Calculated properties

Task: estimate the r2SCAN+rVV10 result for Nb3O (R-3c, no. 167).
Answer: total magnetic moment per atom 0.0 μB/atom

Q: What does r2SCAN give for uranium rhodium germanium (URhGe) (Pnma, no. 62)?
A: The elastic shear modulus is 42 GPa and the elastic modulus is 113 GPa.

Q: What does r2SCAN give for Th4Ru7Sb6 (Im-3m, no. 229)?
A: The elastic shear modulus is 81 GPa and the elastic modulus is 206 GPa.

Task: estimate the r2SCAN+U result for Y7ScCr8Te8O48 (P-1, no. 2).
Answer: formation enthalpy -2.4 eV per atom

Q: What does r2SCAN give for Sc2ZrN3 (Immm)?
A: The bulk modulus is 231 GPa.

Q: What does HSE06 give for anti-CdCl2-type cesium monoxide (R-3m, no. 166)?
A: The calculated Eg (direct) is 2.92 eV and the calculated Eg^SOC is 2.26 eV.
Experiment gives it a smallest direct gap of 2.2 eV (powder, 4.2 K, optical absorption) and a band gap of 2.0 eV.

Q: What does a fit to the RPA's screening (on r2SCAN's bands) give for α-sodium trioxovanadate(V) (C2/c, no. 15)?
A: The range-separation parameter is 1.30 Å⁻¹.

Task: estimate the HSEsol result for Pt7Ge(SO4)8 (P-1, no. 2).
Answer: calculated Eg^SOC 2.93 eV, density 5.15 g/cc and formation energy with respect to competing phases 67 meV/atom

Task: estimate the HSE06 with spin-orbit coupling where it matters, at 300 K result for double perovskite barium indium tantalate.
Answer: HSE06 electron DOS mass 5.73 m₀

Task: estimate the r2SCAN result for BeGeN2 (Pca2_1, no. 29).
Answer: elastic shear modulus 144 GPa and elastic modulus 343 GPa

Q: What does r2SCAN give for Ag8Al7MoO16 (P-3m1, no. 164)?
A: The bulk modulus is 168 GPa.

Q: What does r2SCAN give for CaZn2P2 (P-3m1)?
A: The ε_elec from r2SCAN is 9.65.

Q: What does r2SCAN give for Ti4C3N (Pm-3m)?
A: The bulk modulus is 274 GPa.

Task: estimate the r2SCAN result for CdGeN2 (Pna21).
Answer: bulk modulus 163 GPa

Q: What does r2SCAN give for the (1 1 0) surface of CaGa4 (I4/mmm, no. 139)?
A: The surface energy is 0.7 J/m2.

Q: What does r2SCAN give for stannite Cu2ZnSiTe4?
A: The surface energy of the most stable (001) termination is 0.328 J/m2.

Task: estimate the r2SCAN result for interstitial H in Zr5Al3N (P63/mcm) (remark: with a doubt in its output).
Answer: H binding energy (one added atom) 0.56 eV

Task: estimate the r2SCAN result for LaFeIrSi2 (I-4m2).
Answer: formation enthalpy -0.8 eV per atom

Q: What does r2SCAN+rVV10 give for Ag2HgSe2 (C2/m, no. 12)?
A: The formation enthalpy is -0.1 eV per atom.

Task: estimate the r2SCAN+rVV10 result for Ca4Sb2Te (I-42d, no. 122).
Answer: average volume per atom 30 Å³/atom

Task: estimate the r2SCAN result for Sc2TiPt3 (Immm, no. 71).
Answer: elastic shear modulus 53 GPa and elastic modulus 143 GPa

Task: estimate the r2SCAN+rVV10 result for Sc3GaO6 (R-3, no. 148).
Answer: density 4.42 g/cc, formation energy with respect to competing phases 11 meV/atom and E_coh per atom 6.74 eV per atom

Task: estimate the r2SCAN result for Sr4MnPdO8 (Cmmm, no. 65).
Answer: density 5.71 g/cc, formation energy with respect to competing phases 23 meV/atom, E_coh per atom 5.06 eV per atom and density of states at the Fermi level 0.10 per eV per atom

Task: estimate the r2SCAN result for a neutral vacancy on the Co sublattice in Fe2Co3Ge (P-3m1, no. 164).
Answer: vacancy-induced change in total magnetic moment -2.37 Bohr magnetons